ordered W0.75Mo0.25Se2 in Imm2, No. 44, under biaxial strain of -1% in the (001) plane / r2SCAN+rVV10 (remark: doubtful) / electron effective mass m* 0.46 m₀
LaLuGa2O6 in I-42m, No. 121 / DFT (PBEsol) / electron effective mass m* 0.51 m₀
SnZnSe2 in P3m1, No. 156 / DFT (PBEsol) / electron effective mass m* 0.38 m₀
ordered Hf0.25Zr0.75S2 in P-43m, No. 215 / DFT (r2SCAN) / electron effective mass m* 0.46 m₀
Sc3LaO6 in R3, No. 146 / DFT (PBE) (remark: doubtful) / electron effective mass m* 4.81 m₀
Sr2ZrSnO6 in P4/mmm, No. 123 / DFT (r2SCAN) / electron effective mass m* 0.38 m₀
Sc6InN7 in Immm / AM05 / electron effective mass m* 0.25 m₀
cubic SrTiO3 in Pm-3m, at 5 GPa / rSCAN / electron effective mass m* 0.58 m₀ [measured: SrTiO3 (Pm-3m): electron mass 1.8 mₑ (roughly, a density-of-states mass, at light doping, below 9 K, from the electronic specific heat, on Nb-doped single crystals)]
WMo3Te8 in Imm2, -0.5% uniaxial strain along [100] / DFT (PBE) (remark: doubtful) / electron effective mass m* 0.48 m₀
ZrSiC2 in P3m1, No. 156 / DFT (r2SCAN) / electron effective mass m* 0.75 m₀
ZrSi5N8 in R-3m / GFN1-xTB (tight binding) (remark: doubtful) / electron effective mass m* 2.59 m₀
α-Sr3P2O8 in R-3m, +1% uniaxial strain along [11-20] / DFT (PBEsol) / electron effective mass m* 0.44 m₀